Crystal	Symmetry	System	Method	Remark	Result	experiment
C14H30Cl2N4O8	P1	under 1 GPa pressure	rVV10	-	longest center-to-vertex distance in the Cl coordination polyhedron 1.496 angstrom; ΔV/V -4.568 %	-
β-MoSi2	P6222	-1.5% uniaxial strain along [0001]	SevenNet-0 (machine-learned potential)	-	volume per atom 13.6 Å³ per atom	unstrained MoSi2 (I4/mmm): volume 13.42 Å³/atom (diffraction)
ordered Cd0.5Zn0.5Pd	Fm-3m	-	DFT-LDA	-	volume per atom 14.7 Å³ per atom	-
VCrN	P-31m	-	r2SCAN+rVV10	-	calculated band gap E_g 0.00 eV	-
Ti2MnPt2CuAl2	P-4m2	-	MS1	-	enthalpy of formation -0.86 eV atom⁻¹	-
Mn3Pt7	C2/m	uniaxial strain ∥ [010]: -3%	r2SCAN meta-GGA	-	longest center-to-vertex distance in the Pt coordination polyhedron 2.855 angstrom; average Poisson strain 1.266 %	-
Nb2Sn3S10	C2/m	shear strain of +1.5% between the [010] and [100] directions	rVV10	-	calculated smallest valence-to-conduction band gap at the same k-point 0.748 eV	-
TiCo2PtAl2	Amm2	-	r2SCAN meta-GGA	-	enthalpy of formation -0.73 eV atom⁻¹	-
InScGe2O7	C2/m	-	r2SCAN meta-GGA	-	E_onset (α = 10 μm⁻¹) 4.911 eV; R(589 nm) 9.843 %; optical constant n at 589 nm 1.914; imaginary part of the refractive index at 589 nm 0.000; optical constant n at 193 nm 2.294; imaginary part of the refractive index at 193 nm 0.687	-
PtNi3SiGe	P-6m2	-	GGA-PBEsol	-	enthalpy of formation -0.36 eV atom⁻¹	-
Na6H2ClF3	Cm	-	GGA-PBEsol	-	isotropic shear modulus μ (Hill approximation) 20.48 GPa; Young's modulus E in the Hill approximation 50.68 GPa; Poisson's ratio ν_H in the Hill approximation 0.237; longitudinal wave speed c_L in a polycrystal 5.180 km s⁻¹; shear sound speed (polycrystalline) 3.040 km s⁻¹	-
Sc2Co3Ir3B4	P6/mmm	shear strain of +1.12% between the [1-100] and [0001] directions	GGA-PBEsol	-	net spin moment 0.00 μB/atom	-
CaCe3Se4	Cmmm	-	r2SCAN meta-GGA	doubtful	enthalpy of formation -2.15 eV atom⁻¹	-
TaPt4S6Se4	P3m1	-	DFT-LDA	-	calculated band gap E_g 0.00 eV	-
MgPb3Sn2Se6	P3m1	-	HSE06 hybrid DFT	-	calculated smallest valence-to-conduction band gap at the same k-point 0.389 eV	-
Ta5Cr3	P4/mmm	-	WC	-	calculated band gap E_g 0.00 eV	-